Computed values

Compound	Space group	System	observed	Theory	Remark	Result
Cd5S3SeTe(010) slab	Imm2	6.4 Å film	-	r2SCAN	-	E_surf 0.4 J m-2
CSY2	P6_3/mmc	Si substitutional on C, 1 in 8	-	PET-MAD-S 1.6 (machine-learned potential)	-	substitution energy E_sub 1.1 eV
MoTe2 (molybdenum ditelluride)	P-6m2	2D sheet, 4 layers	bulk MoTe2 (P63/mmc): smallest direct gap = 1.03 eV (room-temperature photoluminescence)	HSE06	-	calculated direct gap E_g,dir 1.417 eV
CoRu3Sc2	R-3m	Au substitutional on Co, 1 in 4	-	PBEsol	-	N(E) within ~0.4 eV of E_F 0.997 states/eV per atom; M_tot per cell 0.000 μB; largest single-site spin moment (m_max) 0.000 μB
Fe2PdPt	P2/m	Au substitutional on Pt, 1 in 8	-	r2SCAN	-	N(E) within ~0.4 eV of E_F 0.604 states/eV per atom; spin polarisation in the vicinity of the Fermi level -59.92 %; M_tot per cell 56.11 μB; largest single-site spin moment (m_max) 3.280 μB
Co5Hf	F-43m	Rh substitutional on Co (16-fold site), 1 in 20	-	HSE06	doubtful: the cells may be in different spin or electronic states, so their differences needn't come from the stated change	N(E) within ~0.4 eV of E_F 0.453 states/eV per atom; spin polarisation in the vicinity of the Fermi level -26.46 %; M_tot per cell 33.57 μB; largest single-site spin moment (m_max) 2.044 μB
AsB2P(110) slab	I-42d	6.6 Å film	-	PBEsol+D3(BJ)	-	VBM depth below vacuum 5.4 eV
BC7K8	P2	far pair	-	WC	-	M_tot per cell 2 μB; largest single-site spin moment (m_max) 0.535 μB
Cu3S2Tl(100) slab	C2/m	13.3 Å film	-	HSE06	-	calculated direct gap E_g,dir 1.212 eV
GeKNO(100) slab	Pca2_1	8.6 Å film	-	HISS+SOC	-	calculated direct gap E_g,dir 4.301 eV
Al5Ni2Ti	-	(100) slab, about 8 Å thick (on the ordered crystal's own axes), with Ru for the outermost Al	-	PBEsol	-	mean nearest-neighbour distance 2.420 Å; thickness excluding van der Waals radii 5.859 Å; nearest-neighbour distance from a substitution site to the rest of the slab 2.466 Å
As2BaSb	C2/m	Pb substitutional on Sb, 1 in 8	-	r2SCAN	-	N(E) within ~0.4 eV of E_F 0.164 states/eV per atom
FeNi5P	P4/mmm	-	-	PBEsol	-	N(E) within ~0.4 eV of E_F 0.648 states/eV per atom; spin polarisation in the vicinity of the Fermi level -32.54 %; largest single-site spin moment (m_max) 3.071 μB
Al6AuGe4La2	R-3m	-	-	PET-OMAD-S (machine-learned potential)	-	mean atomic volume 21 A^3/atom
Ti5NbTa2C6	Amm2	-	-	r2SCAN	-	density 7.728 g/cm^3; mean nearest-neighbour distance 2.123 Å; lattice parameter a 4.366 Å; cell parameter along the b axis 8.765 Å; lattice parameter c 8.603 Å; mean nearest-neighbour (NN) distance of titanium for a coordination number of 5 2.159 Å
AuPdSbSn(11-20) slab	P3m1	4.2 Å film	-	PBEsol	-	E_vac − E_F 4.2 eV